DFT results

Task: estimate the PBEsol result for Ca₅VO₆ [C2/m, No. 12] (+2% strain along the [010] axis, no transverse cell relaxation) (remark: not the ground state).
Answer: largest spin moment on one atom 2.258 μB, energy relative to the unstrained cell 3.535 meV/atom and uniaxial stress, positive in tension 4.378 GPa

Task: estimate the PBEsol result for Pb2ZnSn3Se6 [C2/m].
Answer: shear modulus (Hill average) 19.23 GPa, Young's modulus (Hill average) 50.24 GPa, Poisson's ratio (Hill average) 0.307, longitudinal speed of sound in a polycrystal 3.150 km/s, transverse speed of sound in a polycrystal 1.664 km/s and elastic Debye temperature 186.7 K

Q: What does PET-MAD-S 1.6 (machine-learned potential) give for CsCl-type LiPd [Pm-3m] (+3% biaxial strain in the (111) plane)?
A: The volume is 13.6 Å³/atom.
Measurements on unstrained LiPd (Pm-3m) find a volume of 13.31 Å³/atom (diffraction).

Task: estimate the AM05 result for Ti₂NbAl₃ [Cmmm, No. 65] (remark: doubtful: the average over energy may be far from the value at the Fermi level itself, and can even change the other way).
Answer: density of states within about 0.2 eV of the Fermi level 0.696 states/eV per atom

Q: What does BLYP give for Ta2PtAl3 [P3m1]?
A: The density of states within about 0.2 eV of the Fermi level is 0.754 states/eV per atom.

Task: estimate the r²SCAN result for wurtzite GaN [P63mc] (-1.2% uniaxial strain along [1-100]).
Answer: lattice constant a 3.164 Å, lattice constant c 5.203 Å, density 6.117 g/cm³, mean distance to the nearest neighbour 1.942 Å, shortest distance from N to its first shell of neighbours 1.942 Å and longest distance from N to its first shell of neighbours 1.955 Å
As measured, unstrained GaN (P63mc) has a density of 6.1 g/cm³ (298 K). As measured, unstrained GaN (hexagonal, P63mc) has a = 3.19, c = 5.177 Å (polycrystal, powder X-ray diffraction).

Task: estimate the PET-OMAD-S (machine-learned potential) result for Sc₂InAlN₄ [P3m1, No. 156].
Answer: energy of formation -1.20 eV/atom

Task: estimate the SCAN+rVV10 result for LuRhPtAu [Pmmm, No. 47].
Answer: density of states within about 0.2 eV of the Fermi level 0.727 states/eV per atom and mean Fermi velocity 3.570 10⁵ m/s